First-principles data

With AFQMC on the volume (with the RPA's size correction), we obtain for AgAsF6 [Fm-3m] a volume by AFQMC of 18.31 Å³ per atom and a correction by AFQMC to the volume of 1.0 %.
Calculations on Hf2ZrSi2 [Pmc21] with the RPA on the bulk modulus (on r²SCAN's orbitals) yield a bulk modulus by the RPA of 147.4 GPa.
Calculations on the (201) CrGe surface [#198] with r²SCAN yield a surface energy of 1.10 J/m².
Calculations on RuCdBa2O6 [#225] with r²SCAN yield a density of 6.77 g/cm³, an energy above competing phases of 6 meV/atom, a cohesive energy of 4.84 eV/atom and a states at Fermi level of 0.73 per eV per atom.
Calculations on Cr3TlS5 [#12] with PBEsol+DMFT at 600 K with a fixed double counting yield a magnetic ions' share of the states at the poorer edge of the gap by DMFT, taken as 0 if there is no gap or a wide band sets it of 46 %.
Calculations on the (0001) ScLiSe2 surface [#166] with r²SCAN+rVV10 yield a surface energy of 0.51 J/m².
Calculations on Co2B [#140] with r²SCAN yield a largest atomic moment of 1.43 μB, a size of the spin polarisation at Fermi level of 45 % and a lead of parallel spins over the best other order of 46 meV per magnetic atom. Measurements on it find an ordered moment of 0.81 μB (single crystal, for Co, magnetometry).
Calculations on Co5LiS8 [#216] with r²SCAN yield a largest atomic moment of 1.95 μB, a magnetisation of 0.11 T, a size of the spin polarisation at Fermi level of 85 % and a lead of parallel spins over the best other order of 32 meV per magnetic atom.
Calculations on Na2Sr(SO4)2 [R-3m] with r²SCAN yield a volume of 12.2 Å³ per atom.
Calculations on Mn2Rb3F7 [#139] with r²SCAN+U yield a density of 4.13 g/cm³ and an energy above competing phases of 0 meV/atom.
With r²SCAN, we obtain for Si3P4 [I-42m] a volume of 19.1 Å³ per atom.
With r²SCAN, we obtain for Ta2MgN3 [#193] a volume of 10.2 Å³ per atom.